Calculated properties

Rh3Pt5 (I-4m2)
functional: PET-OMAD-S (machine-learned potential)
volume: 14 Å³/atom

NbMoRu2Co2 (Cm)
functional: SevenNet-l3i5 (machine-learned potential)
volume: 14 Å³/atom

C4H4GaI3N2 (P-1), -1.6% biaxial strain in the (001) plane
functional: r2SCAN+D3(BJ)
volume: 19 Å³/atom
experimental value: unstrained C4H4GaI3N2 (P-1): volume 19.56 Å³/atom (123 K, diffraction)

Rh5CoAl6 (Cmmm)
functional: SevenNet-l3i5 (machine-learned potential)
volume: 13 Å³/atom

Hf2TlC MAX phase, -1.5% uniaxial strain along [0001]
functional: PET-OMAD-S (machine-learned potential)
volume: 17 Å³/atom

Hf2TiO5 (Cmc2_1), at 6 GPa
functional: HSE06 hybrid DFT
volume: 13 Å³/atom

WAu5 (P-62m), +2.4% biaxial strain in the (0001) plane
functional: DFT (PBEsol)
volume: 17 Å³/atom

BaSnBi2 (Cmcm), +2% biaxial strain in the (100) plane
functional: r2SCAN meta-GGA
volume: 36 Å³/atom

TiRhPtCu (Pmmm), at 1.5 GPa
functional: PET-OMat-S (machine-learned potential)
volume: 14 Å³/atom

Ag2Cu3 (R-3m)
functional: HSEsol
volume: 14 Å³/atom

rock-salt yttrium nitride, -1% uniaxial strain along [001]
functional: PET-OMAD-S (machine-learned potential)
volume: 14 Å³/atom
experimental value: unstrained YN (Fm-3m): volume 14.50 Å³/atom (diffraction)

CdHg2ZnS4 (P3m1)
functional: optPBE-vdW
volume: 25 Å³/atom

Ba2CoUO6 (Fm-3m)
functional: CHGNet 0.3.0 (machine-learned potential)
volume: 15 Å³/atom

Mg5TeSe4 (Immm), -1% biaxial strain in the (100) plane
functional: r2SCAN meta-GGA
volume: 21 Å³/atom

C22H12S4 (P-1), at 3 GPa
functional: HSE06+D3
volume: 10 Å³/atom
experimental value: C22H12S4 (P-1) at ambient pressure: volume 10.92 Å³/atom (93 K, diffraction)

Ta11Mn (Cmmm)
functional: r2SCAN meta-GGA
volume: 17 Å³/atom

Sc4RhAu2Ga (R-3m), at 1.5 GPa
functional: PET-MAD-S 1.6 (machine-learned potential)
volume: 18 Å³/atom

CsGaCl3 (Fm-3m)
functional: DFT (PBEsol)
volume: 28 Å³/atom

Mg2ScWO6 (R3), R3 order with 25% unlike pairs
functional: PET-OMat-S (machine-learned potential)
volume: 11 Å³/atom

MgTiIrAl (F-43m)
functional: B1WC
volume: 15 Å³/atom

TiV3Rh12 (Im-3m)
functional: DFT (PBEsol)
volume: 13 Å³/atom

HfTi2N (Cmmm)
functional: SevenNet-l3i5 (machine-learned potential)
volume: 15 Å³/atom

Ti4RuAl5 (P4/mmm)
functional: DFT (PBEsol)
volume: 15 Å³/atom

LiNbO3-type zinc metastannate
functional: PET-OMat-S (machine-learned potential)
volume: 12 Å³/atom

Cu3In2Bi (Amm2)
functional: DFT (PBEsol)
volume: 19 Å³/atom

Ti2Ir (Fd-3m), -1.2% biaxial strain in the (111) plane
functional: PET-OMAD-S (machine-learned potential)
volume: 16 Å³/atom

TaNb2Si6 (P1)
functional: r2SCAN meta-GGA
volume: 15 Å³/atom

Sn5SSe3Te (I4mm)
functional: r2SCAN meta-GGA
volume: 28 Å³/atom

Pb2Hg3S2Te3 (Imm2), at 6 GPa
functional: DFT (PBEsol)
volume: 24 Å³/atom

MgAu2SnS4 (I-42m)
functional: DFT (PBEsol)
volume: 23 Å³/atom

Sr2Ni6Sn (C2/m), +0.5% uniaxial strain along [100]
functional: HSE06 hybrid DFT
volume: 17 Å³/atom

CrPtF6 (P-1), spins alternating (100) planes
functional: DFT (PBEsol)
volume: 12 Å³/atom